Calculated properties

Within DFT-LDA, ordered In₀.₅Ga₀.₂₅Al₀.₂₅Sb (P4̄m2) (remark: without LO-TO splitting) is found to have a maximum zone-center phonon frequency (no LO-TO splitting) of 317 1/cm.
Within rev-vdW-DF2, BN (P-6m2) (-1% uniaxial strain along [11-20]) (remark: without LO-TO splitting) is found to have a maximum zone-center phonon frequency (no LO-TO splitting) of 1373 1/cm. In experiments on unstrained BN (hexagonal, AA' stacking, P63/mmc), the highest zone-centre phonon is 1366 cm⁻¹ (Raman spectroscopy).